Computed values

r2SCAN run on Co9Cu5 [No. 156], under biaxial strain of -2.4% in the (0001) plane finished: net magnetic moment = 1.1 μB/atom
PBE run on Cu4SiCS6 [No. 5] (remark: doubtful) finished: mean electron effective mass = 0.96 m_e
LDA run on LiAuSb [F-43m] finished: density of states within about 0.4 eV of the Fermi level = 0.424 states/eV per atom
LDA run on ordered Sn0.5Si0.5O2 [No. 119] finished: formation energy = -2.4 eV/atom
r2SCAN+D3(BJ) run on SnSSe [No. 156], P3m1-ordered, unlike-pair fraction 20% finished: formation energy = -0.5 eV/atom
rev-vdW-DF2 run on CuGeAl2S5 [No. 156] finished: density of states within about 0.2 eV of the Fermi level = 0.357 states/eV per atom
PBEsol run on Mg2Ni3Ga [No. 166], +1.5% [1-100] uniaxial strain finished: lattice constant a = 5.010 Å, lattice constant c = 11.33 Å, density = 6.012 g/cm³, mean distance to the nearest neighbour = 2.506 Å, shortest distance from Ni to its first shell of neighbours = 2.373 Å, longest distance from Ni to its first shell of neighbours = 2.879 Å
PET-OMAD-S (machine-learned potential) run on silver (Ag) [No. 225] finished: bulk modulus = 112 GPa; vs experiment: bulk modulus = 101 GPa